First-principles data

1. LiYbCu2P2 (P-3m1): HSE06 calculated E_gap 0.0 eV
2. Zr2CoNi (P21/m), (100) surface, 9.8 Å film: PBEsol+DMFT calculated E_gap 0.0 eV
3. VMoAs4 (Cm): HSE12s calculated E_gap 0.0 eV
4. MnNiSn(1 1 0) surface (F-43m), 6.1 Å thin film: PBEsol calculated E_gap 0.0 eV
5. Zr4Ru(1 0 1) surface (I4/m), 12.1 Å thin film: HSE06 calculated E_gap 0.0 eV
6. MgNiO3 (R-3): DD-r²SCANH calculated E_gap 2.6 eV
7. Li6Sn2SiF18 (P3): GW (G0W0@HSE06) calculated E_gap 11.3 eV
8. MgCu2Zn4 (I4/mmm): PBEsol calculated E_gap 0.0 eV
9. Al2BP2As(1 0 0) surface (I-4m2), 9.1 Å thin film: r2SCAN (remark: doubtful: the gap is so narrow that the bands may be crossed or inverted) calculated E_gap 0.1 eV
10. Ir4Rh(1 1 0) surface (I4/m), 4.3 Å thin film: optB88-vdW calculated E_gap 0.0 eV
11. Sn2Te3 (Pnma), free-standing 2D crystal, layer count 1: vdW-DF3-opt2 calculated E_gap 0.0 eV
12. LaPdGeP(1 0 0) surface (P4/nmm), 10.4 Å thin film: HSE12s calculated E_gap 0.0 eV
13. Ca3PdGa3Ge2 (P-62m), (10-10) surface, 17.9 Å film: WC calculated E_gap 0.0 eV
14. Fe2CuAl3, (110) film, about 8 Å thick, with Au for the outermost Cu: HSE06 calculated E_gap 0.0 eV
15. strontium yttrium tantalate(0 1 0) surface (P21/c), 11.7 Å thin film: HSE06 calculated E_gap 4.9 eV; vs experiment: bulk Sr2YTaO6 (P21/c): optical gap 4.7 eV (at room temperature, from the onset of optical absorption)
16. WPt2Ni2(1 0 0) surface (C2/m), 9.0 Å thin film: HSE06 calculated E_gap 0.0 eV
17. SrAu2ZnGa (F222): MGGAC calculated E_gap 0.0 eV
18. LuSn2(0 0 1) surface (Cmcm), 10.6 Å thin film: HSE06 calculated E_gap 0.0 eV
19. MgSc2Co(1 1 0) surface (P4/mmm), 4.4 Å thin film: HSE06 calculated E_gap 0.0 eV
20. LaTeO4F (C2/m): HSE06 calculated E_gap 5.1 eV
21. ScAsTe(1 0 0) surface (P4/nmm), 5.8 Å thin film: HSE06 calculated E_gap 0.0 eV
22. EuFe2P2(1 0 1) surface (I4/mmm), 3.5 Å thin film: PBEsol+U+SOC calculated E_gap 0.0 eV; vs experiment: bulk EuFe2P2 (I4/mmm): band gap 0 eV (metallic, no gap)
23. ScFeC2(1 0 0) surface (P4/nmm), 6.6 Å thin film: PBEsol+SOC calculated E_gap 0.0 eV
24. RuIr2NiAl4 (P4mm), (110) surface, 8.4 Å film: HSE06 calculated E_gap 0.0 eV
25. SnSe (I4/m), (110) surface, 12.1 Å film: r2SCAN calculated E_gap 1.5 eV; vs experiment: bulk SnSe (Pnma): band gap 0.9 eV (indirect)
26. AgHg2AlSe4(1 0 0) surface (I-42m), 6.0 Å thin film: PBEsol+D3 calculated E_gap 1.8 eV
27. LiZnCl3 (Cmc21), free-standing 2D crystal, 2-layer-thick film: r²SCAN+D3(BJ) calculated E_gap 5.2 eV
28. RaF2 (Fm-3m), (110) surface, 4.5 Å film: HSE06 calculated E_gap 7.0 eV
29. Co3Cu4 (R3): PBEsol calculated E_gap 0.0 eV
30. PtAu (Pmmn): HSE06 calculated E_gap 0.0 eV; vs experiment: Au0.5Pt0.5 (alloy): band gap 0 eV (metallic, no gap)
31. Pb2SnS3(0 0 1) surface (Immm), 12.4 Å thin film: TASK calculated E_gap 1.6 eV
32. CaBiS2Br (C2/m): PBEsol calculated E_gap 2.0 eV